First-principles data

| Formula | Space group | System | Method | Remark | Vacuum work function [eV] | experimental value |
|---|---|---|---|---|---|---|
| hcp cobalt | P6₃/mmc | (0001) slab, 6.0 Å slab | GGA-PBE | - | 4.97 | work function 5.1 eV (hcp, (0001) face, 300 K, photoemission) |
| L10 MgIn | - | (110) slab, 9.3 Å slab | GGA-PBE | - | 3.91 | - |
| NiFe | P6̄m2 | (112̄0) slab, 6.2 Å slab | GGA-PBE | - | 3.76 | - |
| B20 manganese monosilicide | - | (001) slab, 9.0 Å slab | GGA-PBEsol | - | 4.36 | - |
| K2Au3 | - | (100) film, about 7 Å thick, with Ag for the outermost Au | PBEsol+D3(BJ) | - | 2.95 | - |
| NiCu5 | C2/m | (010) surface, 15.1 Å film | r²SCAN | - | 4.39 | - |
| cubic nickel(II) oxide | - | (001) slab, 8.4 Å slab | RPBE | not the ground state | 4.03 | NiO (NaCl type, Fm-3m): work function 5.55 eV |
| RuNi | C2/m | (100) slab, 12.5 Å slab | GGA-PBE | - | 4.83 | - |
| PdNiSi₂ | P2₁/m | (001) slab, 11.7 Å slab | LDA | - | 4.64 | - |
| W₂GeSi₃ | Amm2 | (010) slab, 9.2 Å slab | PW91 | - | 4.49 | - |
| Cu2GaBi | P-6m2 | (11-20) surface, 8.1 Å film | GGA-PBEsol | - | 4.52 | - |
| Pd2LiBi | Fm-3m | (110) surface, 4.6 Å film | GGA-PBE | - | 3.49 | - |
| Ga3AsSb2 | I-4m2 | (100) surface, 6.3 Å film | LDA | doubtful | 4.84 | - |
| SnSi₄C₂Ge₃ | Cm | (010) slab, 5.5 Å slab | GGA-PBEsol | - | 4.89 | - |
| CuInAl | Fmmm | (110) slab, 6.6 Å slab | GGA-PBEsol | - | 4.26 | - |
| SrCa | P4/mmm | (110) slab, 17.3 Å slab | GGA-PBE | - | 2.59 | - |
| niobium diselenide (NbSe₂) | P6₃/mmc | sheet, 1L | rVV10 | - | 5.61 | NbSe2 (P63/mmc): work function 5.9 eV |
| Ti2Cl3Br3 | R3 | sheet, 2 layers | PBE+D3(BJ) | doubtful | 5.19 | - |
| MoRu | P6̄m2 | (112̄0) slab, 8.3 Å slab | GGA-PBE | - | 4.16 | - |
| NbSiAs | - | (100) film, film thickness ~10 Å | r²SCAN | - | 4.45 | - |
| tungsten ditelluride (WTe₂) | - | Bi(W) in a sheet, 14.3% Bi-doped, at an in-plane biaxial strain of -0.75% | GGA-PBE | - | 4.32 | - |
| TiFeCl₆ | R3 | sheet, 1L | rev-vdW-DF2 | - | 5.97 | - |
| ZrPtGe₂ | Pmn2₁ | (100) slab, 4.1 Å slab | GGA-PBE | doubtful | 4.48 | - |
| Co₂NiCu | I4/mmm | (100) slab, 5.1 Å slab | GGA-PBEsol | - | 4.84 | - |
| Pt₂Ni₃ | - | (100) film, film thickness ~8 Å, {211}-oriented with respect to the parent cubic axes, Mn in place of the outermost Pt | optB88-vdW | - | 4.53 | - |
| SrCu₂Sb₂ | P4/nmm | (110) slab, 4.5 Å slab | optB86b-vdW | - | 4.00 | - |
| LiAg | - | (10-10) film, film thickness ~8 Å | WC | - | 3.44 | - |
| manganese ditelluride (MnTe₂) | - | (001) film, approximately 8 Å thick, with Cr on the outermost Mn sites | GGA-PBE | - | 4.86 | - |
| ε-Ag₃Sn | - | (100) slab, 9.6 Å slab | LDA | - | 4.85 | - |
| orthorhombic osmium diboride | - | (100) slab, 7.2 Å slab | GGA-PBEsol | - | 5.16 | - |
| TiAl | P-6m2 | (11-20) surface, 10.1 Å film | r²SCAN | - | 3.46 | - |
| rutile VO2 | P42/mnm | (001) surface, 5.7 Å film | GGA-PBE | - | 4.86 | VO2 (P21/c): work function 4.81 eV |